DFT results

formula	space group	case	functional	V/N [Å³ per atom]	lab value
Pt2Pd3Ge2Sn3	P3m1	at 2 GPa	r²SCAN	19.7	-
ordered NiHf0.5Ti0.5O3	R3	-	GGA-PBE	10.8	-
hcp Pd	P63/mmc	-	rev-vdW-DF2	15.0	Pd (Fm-3m): volume 14.75 Å³/atom (diffraction)
ordered Nb0.5Ta0.5Si	Pmm2	at 2.5 GPa	GGA-PBE	15.6	-
ScAgOS	I-4m2	-	SevenNet-0 (machine-learned potential)	16.1	-
KBiZr2O6	C2/m	-0.75% isotropic strain within the (010) plane	GGA-PBE	18.5	-
In6P5As	Cm	-	PET-OMAD-S (machine-learned potential)	25.9	-
Sr3Ru2S7	C2/m	at 1 GPa	GGA-PBEsol	20.5	-
Mn2AlSb	P21	-	PET-OMat-S (machine-learned potential)	15.6	-
W3Ag	Cmmm	-	EAM (force field)	16.6	-
AgNi2Sb	R-3m	at 4.5 GPa	optB88-vdW	15.3	-
2H-PbI2	-	-	r²SCAN+D3(BJ)	42.9	volume 41.79 Å³/atom (diffraction)